Calculated properties

- B1 In1 N1 P1 in R3m, at 10 GPa: HSEsol computed bandgap energy 1.1 eV
- chalcopyrite ZnSiP₂ in I4̄2d: PET-MAD-S 1.6 (machine-learned potential) cell volume per atom 19 Å3/atom
- F7 K3 Mg2 in I4/mmm: PBEsol (remark: without LO-TO splitting) ω_max(Γ) 478 cm^-1
- perovskite Ti₃AlN: r2SCAN lattice parameter a 4.112 angstrom, density 4.410 g cm⁻³, mean nearest-neighbour distance 2.226 angstrom, average nearest-neighbor distance around Al (CN = 12) 2.907 angstrom [measured: a = 4.112 Å (cubic)]
- Ca2AlTaO6 in R-3: r2SCAN ⟨ε_∞⟩ 4.003, n_∞ (orientational average) 2.001, linear birefringence (e-ray index minus o-ray index) -0.030
- Ge1 Mg2 in P4/nmm: PBEsol cell volume per atom 20 Å3/atom
- Cu3 Mo1 in Fm3̄m: RPA@PBEsol (remark: doubtful: it includes the strain energy of another functional's geometry) formation energy per atom 0.3 eV per atom
- Hf2 Pt1 Ta3 in R3̄m, on the lattice of Hf2V3Pt: PET-OMat-S (machine-learned potential) (remark: without LO-TO splitting) ω_max(Γ) 325 cm^-1
- Al2 As3 Ga1 in P3m1, +0.8% biaxial strain in the (11-20) plane: HSE06 computed bandgap energy 1.9 eV
- SnS in Pnma, -1.2% uniaxial strain along [001]: PBEsol lattice parameter a 11.16 angstrom, unit-cell parameter b 4.003 angstrom, lattice constant c 4.171 angstrom, density 5.374 g cm⁻³, mean nearest-neighbour distance 2.621 angstrom, minimum first-shell coordination distance d_min of S 2.621 angstrom [measured: SnS (orthorhombic, Pnma): a = 4.329 Å (a, setting, XRD, on the paper's own axes); unstrained SnS (Pnma): density 5.08 g/cm³ (288 to 298 K)]
- K3AlGa2O6 in C2/m: CAM-B3LYP computed bandgap energy 8.5 eV
- N3 Ta1 Ti2 in P6₃mc: r2SCAN density 7.121 g cm⁻³, mean nearest-neighbour distance 1.928 angstrom, lattice parameter a 3.220 angstrom, lattice constant c 16.56 angstrom, mean Ti-site bond distance (CN = 4) 1.951 angstrom